With r2SCAN, we obtain for IrRh2Pt (space group P4/mmm, tetragonal) a cell parameter a of 2.715 angstrom, a length of lattice vector c of 7.720 angstrom, a density of 17.31 g/cm³, a mean NN distance of 2.683 angstrom and a min. internuclear distance of 2.672 angstrom. Calculations on Ta7NbC8 (space group P2/m) with r2SCAN yield a cell parameter a of 5.469 angstrom, a unit-cell edge length b of 3.157 angstrom and a length of lattice vector c of 10.47 angstrom. With r2SCAN, we obtain for In5GaN6 (space group Cm, monoclinic) a cell parameter a of 12.81 angstrom, a unit-cell edge length b of 3.481 angstrom and a length of lattice vector c of 8.260 angstrom. With r2SCAN, we obtain for Zr substituting for W in hexagonal tungsten disilicide (16.7% Zr) a cell parameter a of 4.687 angstrom, a length of lattice vector c of 6.545 angstrom, a mean dopant-site bond length (CN = 10) of 2.670 angstrom and a ΔV_atom/V_atom of 3.371 %. Calculations on Mn substituting for Co in Y4CoCu3 (space group Pmm2, orthorhombic) (1 in 4) with r2SCAN yield a cell parameter a of 3.763 angstrom, a unit-cell edge length b of 4.423 angstrom, a length of lattice vector c of 10.33 angstrom, a mean dopant-site bond length (CN = 9) of 2.941 angstrom and a ΔV_atom/V_atom of 2.480 %. Calculations on Ag2HgSnSe2Te2 (space group C2) with r2SCAN yield a cell parameter a of 14.04 angstrom, a unit-cell edge length b of 6.258 angstrom and a length of lattice vector c of 6.248 angstrom. With HSE06, we obtain for MgGe2O5 (space group C2/c, monoclinic) a cell parameter a of 7.178 angstrom, a unit-cell edge length b of 8.162 angstrom, a length of lattice vector c of 6.967 angstrom, a density of 4.627 g/cm³, a mean NN distance of 1.793 angstrom and a conventional unit cell angle β of 118.6 degrees. With PBEsol, we obtain for Np2Se5 (space group P42/nmc, tetragonal) a cell parameter a of 5.396 angstrom, a length of lattice vector c of 10.31 angstrom, a density of 9.608 g/cm³, a mean NN distance of 2.735 angstrom and a min. internuclear distance of 2.622 angstrom. Experimentally, it has a = 5.449, c = 10.643 Å (100 K, diffraction). Calculations on PtGaAl4 (space group I41/amd) with r2SCAN yield a cell parameter a of 5.950 angstrom, a length of lattice vector c of 11.92 angstrom, a density of 5.869 g/cm³, a mean NN distance of 2.551 angstrom and a min. internuclear distance of 2.537 angstrom. Calculations on Ge substituting for Sn in MgPbSnS3 (space group P3m1, trigonal) (1 in 4) with r2SCAN yield a cell parameter a of 3.980 angstrom, a length of lattice vector c of 10.03 angstrom, a mean dopant-site bond length (CN = 6) of 2.883 angstrom and a ΔV_atom/V_atom of -0.406 %. With r2SCAN, we obtain for Fe substituting for Mn in MnPtNi2N (space group P4/mmm, tetragonal) (1 in 8) a cell parameter a of 3.805 angstrom, a length of lattice vector c of 7.742 angstrom, a mean dopant-site bond length (CN = 2) of 1.932 angstrom and a ΔV_atom/V_atom of -0.289 %. With r2SCAN, we obtain for In3Ga3Al2P8 (space group P-4, tetragonal) a cell parameter a of 5.632 angstrom and a length of lattice vector c of 11.21 angstrom.